{"formula": "triclinic C₂₀H₁₈N₄O₄", "sg": "P1̄", "observed": "volume = 9.52 Å³/atom (296 K, diffraction)", "xc": "r2SCAN+rVV10", "volume [Å³/atom]": 8.9}
{"formula": "elpasolite Rb₂KScF₆", "sg": "Fm3̄m", "xc": "DFT (r2SCAN)", "mean Bader basin volume (Rb) [Å³]": 27.8, "mean Bader basin volume (K) [Å³]": 17.4, "mean Bader basin volume (Sc) [Å³]": 7.9, "mean Bader basin volume (F) [Å³]": 17.1}
{"formula": "tetragonal LaPd₄Sb₂", "sg": "P4₂/mnm", "xc": "DFT (r2SCAN)", "remark": "metallic, and in good metals electrons carry most of the heat", "bulk over shear modulus": 3.16, "longitudinal sound speed [km/s]": 4.21, "transverse sound speed [km/s]": 1.99, "mean sound speed [km/s]": 2.24, "Debye temperature [K]": 245, "minimum lattice thermal conductivity [W/(m K)]": 0.62}
{"formula": "orthorhombic MgScZr₂N₄", "sg": "Imma", "xc": "DFT (r2SCAN)", "mean Bader basin volume (Mg) [Å³]": 4.9, "mean Bader basin volume (Sc) [Å³]": 8.9, "mean Bader basin volume (Zr) [Å³]": 10.8, "mean Bader basin volume (N) [Å³]": 14.3}
{"formula": "KFeS2", "sg": "C2/c", "xc": "hybrid DFT (HSE06)", "computed least direct gap [eV]": 2.63}
{"formula": "orthorhombic NaAg₃O₂", "sg": "Ibam", "xc": "r2SCAN shifted to the HSE06 gap", "refractive index at 589 nm (along a)": 2.48, "refractive index at 589 nm (along b)": 2.55, "refractive index at 589 nm (along c)": 2.65}
{"formula": "cubic HfCoRhZn", "sg": "F4̄3m", "xc": "DFT (r2SCAN)", "shear modulus [GPa]": 66.0, "Young's modulus [GPa]": 175, "Poisson ratio": 0.32, "density [g/cm³]": 11.7, "hydrostatic bulk modulus [GPa]": 166, "universal anisotropy index": 0.75}
{"formula": "HfZr5Ru6", "sg": "Immm", "xc": "DFT (r2SCAN)", "shear modulus [GPa]": 91.5, "Young's modulus [GPa]": 237, "Poisson ratio": 0.30, "density [g/cm³]": 9.96, "hydrostatic bulk modulus [GPa]": 194, "universal anisotropy index": 0.44}